DFT results

crystal	space group	system	functional	remark	result	measured
HfPtS2Se2	P3m1	-1% uniaxial strain along [1-100]	PBE+D3(BJ)	-	E<sub>strain</sub> 0.899 meV atom⁻¹; axial stress under uniaxial loading (tensile positive) -1.288 GPa	-
HfZr2Se6	P-3m1	-	DFT (LDA)	doubtful: it includes the strain energy of another functional's geometry	enthalpy of formation -1.07 eV/atom	-
rock salt lanthanum monosulphide	Fm-3m, No. 225	-	DFT-PBE	-	average volume per atom 25.6 Å³ per atom	volume 25.08 Å³/atom (diffraction)
Pb<sub>5</sub>SnS<sub>4</sub>Se<sub>2</sub>	C2/m, No. 12	uniaxial [010] strain of -1.5%	DFT-r2SCAN	-	electron effective mass 0.15 mₑ	-
AlBN<sub>2</sub>	P-4m2, No. 115	-	DFT-PBE	-	average volume per atom 8.2 Å³ per atom	-
Ga6AlN7	C2/m	-	r2SCAN+rVV10	-	calculated VBM–CBM gap 1.58 eV	-
MgY<sub>2</sub>Te<sub>4</sub>	P-6m2, No. 187	(0001) in-plane biaxial strain of +2%	MACE-MPA-0 (machine-learned potential)	-	average volume per atom 42.3 Å³ per atom	-
zinc blende carborundum	-	(001) in-plane biaxial strain of -3%	PBE0@PBE	-	calculated minimum direct band gap 6.387 eV	unstrained SiC (cubic, F-43m): smallest direct gap 6.0 eV (300 K)
CdVO<sub>3</sub>	P4mm, No. 99	-	DFT-PBE	doubtful: it includes the strain energy of another functional's geometry	enthalpy of formation -1.64 eV/atom	-
Ga<sub>3</sub>AlN<sub>4</sub>	P-43m, No. 215	(001) in-plane biaxial strain of -0.8%	PET-MAD-S 1.6+D3(BJ) (machine-learned potential)	without LO-TO splitting	highest phonon wavenumber at q = 0 (without LO–TO splitting) 723 cm^-1	-
WMoS<sub>4</sub>	-	2D slab, +1% uniaxial strain along the shortest lattice vector	HSE06@PBE	-	calculated VBM–CBM gap 2.35 eV	-
rhombohedral RbLaS2	R-3m, #166	-	DFT-PBEsol	without LO-TO splitting	highest phonon wavenumber at q = 0 (without LO–TO splitting) 238 cm^-1	-